## NbFeRh<sub>2</sub> (P4/mmm)
r2SCAN results
majority-minus-minority spin polarisation of the current: 0.0 %
minimum plasma energy ħω_p over all directions: 2.36 eV
ω<sub>p</sub> (maximum over directions): 5.57 eV
ρ<sub>0λ</sub>: 11.0 10⁻¹⁶ Ω m²
ρ × λ (best axis): 8.1 10⁻¹⁶ Ω m²
ρ × λ (worst-case axis): 37.8 10⁻¹⁶ Ω m²

## CsGe3NbO9 (R32)
r2SCAN results
formation energy: -2.14 eV per atom

## cesium hexafluorotitanate (P-3m1)
r2SCAN+rVV10 results
density ρ: 4.44 g/cm³
energy above the convex hull of competing phases: -54 meV atom⁻¹
atomisation energy per atom: 4.91 eV per atom
measured: density 4.1 g/cm³

## LiMgVO<sub>4</sub> (Cmcm)
r2SCAN results
high-frequency dielectric constant ε<sub>∞</sub>: 3.26
lowest Γ-point optical vibrational wavenumber: 9 cm^-1
frequency of the highest optical mode at the Γ point (LO–TO splitting included): 966 cm^-1
lowest polar phonon frequency: 121 cm^-1
static birefringence: 1.86

## LaZn<sub>3</sub>Ga (I4mm)
r2SCAN results
electrical resistivity due to phonon scattering at 300 K in the direction of highest conductivity, calculated with r²SCAN: 16.94 μΩ-cm
resistivity anisotropy ρ<sub>max</sub>/ρ<sub>min</sub> (r2SCAN): 1.02
electrical resistivity due to phonon scattering at 77 K, calculated with Ziman's formula and the r2SCAN functional: 3.25 μΩ-cm
r2SCAN phonon-limited TCR at 300 K: 0.35 % per K
electron transport lifetime τ<sub>tr</sub> at 300 K (Drude model, r2SCAN): 9.9 fs
unscreened plasma frequency ω<sub>p</sub> from the r²SCAN functional: 5.39 eV

## ZnTe<sub>4</sub>Cl<sub>4</sub> (I-4)
an independent-particle absorption spectrum (r2SCAN+D4, shifted to HSE06's gap) results
ε<sub>∞</sub> (IPA): 6.96
IPA birefringence Δn(0) in the static limit: 1.076
zero-frequency IPA refractive index n(0): 2.64
theoretical absorption onset offset E<sub>onset</sub> − E<sub>g</sub>: 0.64 eV

## Pt2HfIn (Fm-3m)
r2SCAN results
total magnetic moment per atom: 0.00 μB/atom

## Sr<sub>4</sub>CaO(O<sub>2</sub>)<sub>4</sub> (I4/mmm)
HSE06, of the electrons alone, at long wavelengths results
refractive index anisotropy (Δn): 0.068
refr. index: 1.747

## LiCaPd (Pnma)
PBEsol results
density ρ: 4.19 g/cm³
electronic density of states at the Fermi level N(E<sub>F</sub>): 0.39 per eV per atom

## PbThSe (P4/nmm)
PBEsol results
total magnetic moment per atom: 0.00 μB/atom

## CaNb2As2P (P-3m1)
PBE results
majority-minus-minority spin polarisation of the current: 0.0 %

## sodium magnesium phosphate (P2<sub>1</sub>/c)
r2SCAN results
volume: 13.8 Å³ per atom
measured: NaMgPO4 (P212121): volume 10.93 Å³/atom (diffraction)

## CsCl-type CaTl (Pm-3m), wavelength: 633, thickness: 10
r2SCAN+rVV10, from the optical spectrum results
intraband plasma energy ħω_p: 6.73 eV

## GeF3 (P21)
r2SCAN results
total magnetic moment per atom: 0.00 μB/atom

## K<sub>4</sub>BeSb<sub>2</sub> (R-3m)
r2SCAN results
high-frequency dielectric constant ε<sub>∞</sub>: 4.39

## Y<sub>3</sub>Pd (Pnma)
r2SCAN results
formation energy: -0.48 eV per atom